Computed values

## beta-HfMo2O8 (C2/c), -1% biaxial strain in the (001) plane
r²SCAN results
V/N: 12.7 Å³ per atom

## ZnGa2GeN4 (#25)
PET-OMAD-S (machine-learned potential) results
V/N: 11.4 Å³ per atom

## AlInGa4PAs5 (#25)
HSE06 results
V/N: 23.4 Å³ per atom

## tungsten disilicide (#70)
optB88-vdW results
V/N: 13.8 Å³ per atom
experimental value: WSi2 (I4/mmm): volume = 13.48 Å³/atom (diffraction)